Simulation summary

| Crystal | Symmetry | Case | lab value | Method | Atomic volume [A^3/atom] |
|---|---|---|---|---|---|
| beta-SnSe | Cmcm | - | SnSe (Fm-3m): volume = 27.27 Å³/atom (diffraction) | rev-vdW-DF2 | 27 |
| Se3MoO12 | P4mm | - | - | DFT (PBEsol) | 14 |
| Co$_2$Al$_3$ | R$\bar{3}$m | - | - | PET-OMat-S (machine-learned potential) | 13 |
| InGa$_3$Al$_2$As$_6$ | P3m1 | - | - | revPBE+D3(BJ) | 23 |
| MnFeCo$_3$Ni$_3$ | P4mm | +0.75% equibiaxial strain in (001) | - | DFT (PBEsol) | 11 |
| cubic BaVO$_3$ | - | - | - | DFT-LDA | 12 |
| ordered MoS$_{1.5}$Se$_{0.5}$ | P$\bar{3}$m1 | +2% equibiaxial strain in (0001) | - | PBE+D3(BJ) | 18 |
| ordered Cr$_2$Ga$_{0.5}$Al$_{0.5}$C | P$\bar{6}$m2 | - | - | DFT-LDA | 10 |